Computed values

compound  space group  case  theory  remark  highest optical phonon frequency at Γ [cm-1]  lab value
C15b Laves phase MgCu4Sn  -  +1% biaxial strain in the (001) plane  GGA-PBEsol  without LO-TO splitting  309  -
monoclinic NbNi3Al4  Pm, no. 6  -  r²SCAN  without LO-TO splitting  421  -
hexagonal VCuNi  P-6m2, no. 187  -  r²SCAN  without LO-TO splitting  281  -
monoclinic GeSiN2O  Cm, no. 8  -  r²SCAN  without LO-TO splitting  1007  -
SiSe2  Ibam  at 2 GPa  SevenNet-l3i5+D3(BJ) (machine-learned potential)  without LO-TO splitting  507  SiSe2 (bulk chain structure of edge-sharing tetrahedra, Ibam) at ambient pressure: highest zone-centre phonon 515 cm⁻¹ (Raman)
TaCr2  Fd-3m  +2.25% biaxial strain in the (111) plane, other dimensions held  PET-OMat-S (machine-learned potential)  without LO-TO splitting  365  -
AgHg2GaO4  I-42m  -  GGA-PBEsol  without LO-TO splitting  602  -
rhombohedral ordered AlP0.6Sb0.4  R3m, no. 160  -  r²SCAN  without LO-TO splitting  451  -
TiAl3-type VPt3  -  -  MEAM (force field)  without LO-TO splitting  289  -
rhombohedral NaBiTe2  R-3m, no. 166  -  HSE06  without LO-TO splitting  144  -
orthorhombic Sb2Se3  Pnma  -1% biaxial strain in the (100) plane  r2SCAN+D3(BJ)  without LO-TO splitting  232  unstrained Sb2Se3 (orthorhombic Pbnm, Pnma): highest zone-centre phonon 213.3 cm⁻¹ (single crystal, Raman spectroscopy)
CsAgLi2Sn2S4  Cm  on the lattice of CsKLi2Sn2S4  MACE-MPA-0 (machine-learned potential)  without LO-TO splitting  460  -